Simulation summary

| formula | space group | case | method | volume [A^3/atom] | measured |
|---|---|---|---|---|---|
| CdZnS2 | P3m1, No. 156 | ε_biax = -0.5% in the (0001) plane | DFT-PBEsol | 21.8 | - |
| CsLi2CuO2 | I4/mmm | - | AM05 | 14.4 | - |
| La2LuAl3S9 | Cmmm, No. 65 | 6 GPa | DFT-PBE | 19.1 | - |
| Pt2Ni2SiGe3 | Pm, No. 6 | - | DFT-PBEsol | 14.4 | - |
| Ga3Al2As3Sb2 | I-4m2 | -0.75% uniaxial strain along [110] | DFT-PBE | 26.1 | - |
| Ge3C5 | Cm | at 6 GPa | optB88-vdW | 12.1 | - |
| WSSe | P-3m1, No. 164 | - | rev-vdW-DF2 | 19.5 | - |
| hexagonal La2O3 | P-3m1 | -0.5% biaxial strain in the (0001) plane | PBE+D3(BJ) | 16.4 | unstrained La2O3 (Ia-3): volume = 18.62 Å³/atom (diffraction) |
| In2NAs | P3m1 | -0.5% biaxial strain in the (0001) plane | DFT-PBEsol | 21.1 | - |
| CsBaClI2 | P4/mmm | - | MACE-MPA-0 (machine-learned potential) | 56.9 | - |
| RuSi2 | Fm-3m | - | DFT (LDA) | 14.7 | - |
| TiMoN2 | P-3m1, No. 164 | P-3m1 ordering, 62% unlike pairs | DFT-PBE | 9.9 | - |